First-principles data

- WCuAl (space group Imma): r2SCAN+rVV10 N(E) within ~0.2 eV of EF 0.294 states/eV per atom
- CsCl-type iron monoaluminide, uniaxial strain ∥ [110]: +1%: MS0 (remark: doubtful: the cells may be in different spin or electronic states, so their differences needn't come from the stated change) N(E) within ~0.2 eV of EF 0.475 states/eV per atom, mean magnitude of the group velocity on the Fermi surface 3.956 10⁵ m/s, spin polarization near EF -63.55 %, max. atomic spin moment ms 0.753 μ_B, energy relative to the unstrained structure -48.73 meV atom⁻¹, axial stress under uniaxial loading (tensile positive) -7.973 GPa [observed: unstrained FeAl (Pm-3m): ordered moment 0 μB (for Fe)]
- Sc2MnNi3 (space group Cmmm): DFT (r2SCAN) N(E) within ~0.2 eV of EF 0.680 states/eV per atom, spin polarization near EF -24.87 %, max. atomic spin moment ms 3.770 μ_B
- ScInSeTe2 (space group R-3m): DFT (LDA) N(E) within ~0.2 eV of EF 0.211 states/eV per atom
- triiron aluminide (Fe3Al) (space group Fm-3m): SCAN+rVV10 N(E) within ~0.2 eV of EF 0.987 states/eV per atom, mean magnitude of the group velocity on the Fermi surface 2.875 10⁵ m/s, spin polarization near EF -64.40 %, max. atomic spin moment ms 2.556 μ_B [observed: ordered moment 2.14 μB (ordered bcc, for Fe, Fe site with eight Fe neighbours)]
- TiNiCu2 (space group P21/m): DFT (r2SCAN) N(E) within ~0.2 eV of EF 0.599 states/eV per atom, modulus of rigidity (Hill average) 47.62 GPa, E_Hill 130.2 GPa, relative total energy (P4/nmm phase taken as zero) 42.69 meV atom⁻¹, Poisson's ratio νH in the Hill approximation 0.368, polycrystalline longitudinal sound velocity 5.386 km/s
- NbMo5Ir2 (space group P-4m2): DFT-PBEsol N(E) within ~0.2 eV of EF 1.137 states/eV per atom
- Mg4IrPtAl2 (space group P-6m2), biaxial ε∥ = +1%, (0001) plane: HSEsol N(E) within ~0.2 eV of EF 0.352 states/eV per atom
- BaCaPt (space group P4/nmm): WC (remark: doubtful) N(E) within ~0.2 eV of EF 0.537 states/eV per atom
- PdB (space group I41/amd): DFT-PBEsol N(E) within ~0.2 eV of EF 0.575 states/eV per atom
- ZrNb2Ti3Ge2Si (space group Amm2), biaxial ε∥ = +1.2%, (010) plane: DFT-PBEsol N(E) within ~0.2 eV of EF 0.351 states/eV per atom, energy relative to the unstrained structure 4.254 meV atom⁻¹, mean biaxial stress (tension positive) 3.438 GPa
- Pd3Cd (space group Pm-3m): LAK N(E) within ~0.2 eV of EF 0.959 states/eV per atom
- PdSnBiSb (space group Pm): DFT-PBEsol N(E) within ~0.2 eV of EF 0.358 states/eV per atom
- Cs2NaVI6 (space group P-3m1): r2SCAN+SOC N(E) within ~0.2 eV of EF 0.561 states/eV per atom, max. atomic spin moment ms 2.068 μ_B, maximum absolute site-resolved orbital moment m_orb 0.130 μ_B
- Y3RhPd2Ga3 (space group P-62m), lattice parameters set to Sc3RhPd2Ga3 values: OFR2 N(E) within ~0.2 eV of EF 0.579 states/eV per atom
- Zr2HfRh3 (space group Immm): DFT-PBEsol N(E) within ~0.2 eV of EF 0.475 states/eV per atom
- Pd5Pt (space group P-62m): hybrid DFT (HSE06) N(E) within ~0.2 eV of EF 1.396 states/eV per atom
- AuCuO2 (space group R-3m): DFT (r2SCAN) N(E) within ~0.2 eV of EF 0.466 states/eV per atom, mean magnitude of the group velocity on the Fermi surface 3.458 10⁵ m/s
- Hf2In2C (space group R-3m), biaxial ε∥ = +3%, (0001) plane: HSE12s N(E) within ~0.2 eV of EF 0.299 states/eV per atom
- HfTiZr4Si4 (space group P4/m), biaxially strained by +2% in the (001) plane, cell otherwise fixed: r2SCAN+SOC N(E) within ~0.2 eV of EF 0.834 states/eV per atom, energy relative to the unstrained structure 15.08 meV atom⁻¹, mean biaxial stress (tension positive) 6.404 GPa
- TiIr (space group P4/mmm), +3.6% shear strain between [001] and [100]: DFT (LDA) N(E) within ~0.2 eV of EF 0.979 states/eV per atom, mean magnitude of the group velocity on the Fermi surface 4.418 10⁵ m/s, energy relative to the unstrained structure 4.431 meV atom⁻¹, shear stress τ 2.895 GPa
- Ta4NbMo5 (space group P4/mmm), shear strain of +2.25% between the [100] and [001] directions: DFT (LDA) N(E) within ~0.2 eV of EF 0.652 states/eV per atom
- CoPtIr2Si5 (space group P3m1): DFT (r2SCAN) N(E) within ~0.2 eV of EF 0.401 states/eV per atom
- ZrCo5 (space group F-43m): DFT-PBEsol N(E) within ~0.2 eV of EF 1.302 states/eV per atom, spin polarization near EF -71.78 %, modulus of rigidity (Hill average) 80.51 GPa, E_Hill 213.9 GPa, C11 301.2 GPa, C12 160.6 GPa